First-principles data

r²SCAN+rVV10 run on triclinic Ca4CoHf5Ti5TaO28 [P1] finished: volumetric mass density = 6.41 g cm⁻³, decomposition energy (negative if stable) = 26 meV per atom, crystal binding energy relative to isolated atoms = 7.09 eV atom⁻¹
r2SCAN run on orthorhombic HfTiO4 [Pca21], (1 0 0) face finished: ionization potential (IP) = 7.60 eV
r²SCANh run on monoclinic LiNbO2F2 [Pc] finished: volume = 11.3 Å3/atom
r2SCAN run on half-Heusler LiCaP [F-43m] finished: calculated band gap = 2.24 eV
strained cells' stresses (r²SCAN) run on rhombohedral SnGeSe2 [R3m], temperature: 900, bands: hse06, carriers: holes, doping: 19 finished: P-wave modulus (AMSET input) = 55 GPa
a model fitted to full electron-phonon transport (PBEsol, on bands fitted to HSE06's, with spin-orbit coupling) run on orthorhombic RbAuS [Cmcm], carriers: holes finished: optimised power factor S²σ for hole doping (directional mean, model calibrated on full matrix elements) = 2.3 μW/(cm K²)
r²SCANh run on orthorhombic LaAg2Ti2NbO9 [Fmmm] (remark: without LO-TO splitting) finished: maximum zone-center phonon frequency (no LO-TO splitting) = 942 cm^-1
r²SCAN+D4 run on trigonal PtAuTe4 [P-3m1], wavelength: 633, thickness: 10 finished: ⟨σ_abs⟩/V over the 400–700 nm band for a small sphere in H₂O = 16.8 μm² per μm³, ⟨σ_abs⟩/V over the 700–1350 nm band for a small sphere in H₂O = 2.4 μm² per μm³, ⟨ε2^inter⟩ (λ = 800–2500 nm) = 75.8
Boltzmann equation in r²SCAN run on tetragonal AlTiSbO6 [P42nm], temperature: 300 finished: average lattice thermal conductivity at 300 K from the Boltzmann transport equation with r2SCAN = 15.33 W/m-K, minimum over directions of the lattice thermal conductivity κl at 300 K from r2SCAN Boltzmann transport = 15.07 W/m-K, κL anisotropy (max/min) at 300 K from the r²SCAN phonon BTE = 1.05, average relative linewidth ⟨Γ/ω⟩ at 300 K from the r2SCAN phonon Boltzmann equation = 1.32 %, ratio of coherence conductivity κc to total lattice thermal conductivity κL at 300 K (BTE with the r2SCAN functional) = 3.38 %
r2SCAN run on tetragonal Mo2O [I41/amd] finished: volumetric mass density = 9.41 g cm⁻³, decomposition energy (negative if stable) = 514 meV per atom, density of states at the Fermi level = 0.62 per eV per atom
HSE06 run on triclinic (NO)(PF5)(PF6) [P1] finished: calculated band gap = 4.87 eV
r2SCAN run on Li2Sc2HfC2O2 [R-3m] finished: volume = 10.8 Å3/atom
r²SCAN+U run on Ce3Be3Cr2O12 [Ia-3d] finished: volume = 10.6 Å3/atom
r2SCAN run on Nd2Zr3O9 [P-1] finished: volume = 13.3 Å3/atom
r2SCAN run on tetragonal Mg6Pd3Sn [P4/mmm] finished: E_f = -0.44 eV atom⁻¹
r²SCAN+U run on delafossite CuCoO2, temperature: 300 finished: phonon thermal conductivity κph in the direction where it is highest, from the Boltzmann equation with r2SCAN+U at 300 K = 119.92 W/m-K, κl,avg (300 K, isotopically pure, BTE, r²SCAN+U) = 120.44 W/m-K, four-phonon contribution to the total scattering rate of heat-carrying phonons at 300 K (BTE, r2SCAN+U) = 12.2 %, r2SCAN+U BTE phonon MFP at 50% thermal conductivity accumulation at 300 K = 139.6 nm, BTE-calculated LTC along the a axis at 300 K using r2SCAN+U = 119.92 W/m-K, lattice thermal conductivity along the b axis at 300 K (BTE, r2SCAN+U) = 119.92 W/m-K
r²SCAN+rVV10 run on La4O4(O2)3 [C2/m] finished: volume = 14.8 Å3/atom
r2SCAN run on rhombohedral Tl4RuF6 [R-3c] finished: volume = 18.8 Å3/atom
r2SCAN run on orthorhombic GdBiCr2O6 [Pmc21], (1 0 0) face finished: γ_surf = 0.93 J/m2
r2SCAN run on monoclinic Ti2NbWC4 [P2/m] finished: shear modulus G = 215 GPa, Young modulus = 522 GPa
r2SCAN run on orthorhombic DyWN3 [Pna21] finished: E_f = -1.21 eV atom⁻¹
r2SCAN run on cubic Li2NiSn [F-43m], (1 1 0) face, spin-restricted finished: electron work function = 3.90 eV
r²SCAN+rVV10 run on Tl2S5 [P212121] finished: E_f = -0.20 eV atom⁻¹
r2SCAN run on Na2TlW2Mo2O12 [Pmma] finished: E_f = -2.11 eV atom⁻¹
the Boltzmann equation for a metal (on r²SCAN's electron-phonon coupling, with PBEsol's spin-orbit correction) run on beta-PdBi2, spin-orbit: if heavy finished: resistivity due to phonon scattering at 300 K, calculated with the r2SCAN functional and any correction for spin-orbit interaction = 96.64 μΩ cm, lowest principal resistivity ρ_min at 300 K (phonon scattering only) = 86.89 μΩ cm, maximum-to-minimum directional resistivity ratio = 1.43, r2SCAN electron mean free path at 300 K, including any spin-orbit correction = 1.8 nm, Drude relaxation time at 300 K (r2SCAN, with any spin-orbit correction) = 2.2 fs, electrical resistivity of a square nanowire 8 nm wide at 300 K (r2SCAN, with any SOC correction) = 93.0 μΩ cm
r²SCAN+rVV10 run on HfBeAs [P-6m2] finished: spin polarization of the current (negative for minority spin) = 0.00 %, rms Fermi velocity = 6.95 10⁵ m/s, smallest principal value of the plasma frequency tensor = 6.44 eV, resistivity × mean free path (ρλ) = 7.5 10⁻¹⁶ Ω m², best-axis ρλ product = 5.9 10⁻¹⁶ Ω m², ρλ along the worst axis = 8.6 10⁻¹⁶ Ω m²
r2SCAN run on trigonal KZr2SbSe6 [P-31m] finished: volumetric mass density = 4.22 g cm⁻³, decomposition energy (negative if stable) = -15 meV per atom, crystal binding energy relative to isolated atoms = 4.29 eV atom⁻¹
HSE06+D3 run on tetragonal IOF5 [I4] finished: calculated band gap = 4.68 eV
r²SCAN+rVV10 run on tetragonal PtS [P42/mmc] finished: volume = 18.4 Å3/atom [lab value: volume = 18.36 Å³/atom (diffraction)]
r2SCAN run on cubic Zr3NbN4 [Pm-3m] finished: volume = 11.7 Å3/atom
r2SCAN run on trigonal BaSr3Be4Si4 [P-3m1] finished: volumetric mass density = 3.40 g cm⁻³, decomposition energy (negative if stable) = 67 meV per atom, crystal binding energy relative to isolated atoms = 3.74 eV atom⁻¹, density of states at the Fermi level = 0.22 per eV per atom
r²SCAN+rVV10 run on triclinic Ca2SnSiO4Br2 [P-1] finished: volume = 19.9 Å3/atom